Simulation summary

When BAs (F-43m) is measured, the volume is 13.63 Å³/atom (diffraction). When boron arsenide (P6_3/mmc, no. 194) is calculated with r2SCAN+rVV10, the atomic volume is 18.5 A^3/atom.